Calculated properties

A neutral Sn vacancy defect (VSn) (6-fold site) in SnCuZr in P31m (27-atom cell) was studied in DFT (PBEsol), where its D(E) averaged from about 0.4 eV below to about 0.4 eV above E_F equals 0.533 states/eV per atom.
Ir on the Rh site (IrRh) in RhAsS in Pca21 (1 in 8) was studied in r2SCAN+rVV10 (remark: doubtful: it includes the strain energy of another functional's geometry), where its substitution energy E_sub equals 0.14 eV.
Within r2SCAN meta-GGA, Nb3TaTi4C8 in C2/m is found to have a D(E) averaged from about 0.4 eV below to about 0.4 eV above E_F of 0.297 states/eV per atom.
high-pressure δ-vanadium pentoxide was studied in TM, where its calculated max. energy gap near E_F equals 1.417 eV and its calculated electronic gap between occupied and empty levels equals 1.417 eV. Experimentally, V2O5 (orthorhombic layered (Pmmn)) has an optical gap of 2.3 eV (single crystal, 300 K, transmission EELS).
Within DSH, Cl on the O site (ClO) (site 3 of 6) in Pt2CuCa7O12 in C2 (1 in 24) (remark: doubtful) is found to have a calculated max. energy gap near E_F of 3.950 eV.
Within r2SCAN meta-GGA, PdSbF6 in Fm-3m is found to have a D(E) averaged from about 0.4 eV below to about 0.4 eV above E_F of 0.482 states/eV per atom.
A neutral Cu vacancy defect (VCu) in CuPd3O6 in R3 (40-atom cell, from the pure elements) was studied in DFT-LDA (remark: doubtful: it includes the strain energy of another functional's geometry), where its ΔE_f equals 1.87 eV.
Within r2SCAN+D3(BJ), a freestanding sheet of TaZr3Se8 in R-3m (1 layer) is found to have a D(E) averaged from about 0.2 eV below to about 0.2 eV above E_F of 0.373 states/eV per atom.
Within WC, Ag on the Au site (Ag_Au) (next to 5 Au, 4 Sc and 1 V) in Au4VSc in P4/mmm (1 in 16) (remark: doubtful: it includes the strain energy of another functional's geometry) is found to have a substitution energy E_sub of 0.58 eV.
Within optB88-vdW, the Al3Ag7(001) surface in P-1 (14.0 Å film) (remark: doubtful: it includes the strain energy of another functional's geometry) is found to have a surface energy per unit area of 1.25 J/m2.
Within r2SCAN+D3(BJ)-ATM+SOC, AuMgCa4 in F-43m is found to have a formation enthalpy of -0.38 eV atom⁻¹.
Within r2SCAN meta-GGA, the neutral He interstitial (He_i) in Zr8La in I4/mmm (27-atom cell) is found to have a D(E) averaged from about 0.4 eV below to about 0.4 eV above E_F of 1.221 states/eV per atom.
Mo on the Mg site (MoMg) in magnesium cyanamide (MgCN2) in R-3m (1 in 13) was studied in r2SCAN meta-GGA (remark: doubtful), where its max. atomic spin moment m_s equals 1.445 μ_B.
the NbTaTi2N4(100) surface in I4/mmm (8.6 Å film) was studied in HSE06 hybrid DFT, where its E_vac − E_F equals 2.78 eV.
Within DFT-LDA, the (100) surface of LaRhAsO in P4/nmm (8.2 Å film) is found to have a D(E) averaged from about 0.2 eV below to about 0.2 eV above E_F of 0.237 states/eV per atom.
Within optB88-vdW, WMoNb2Se8 in Pmm2 is found to have an average volume per atom of 22.0 A^3/atom.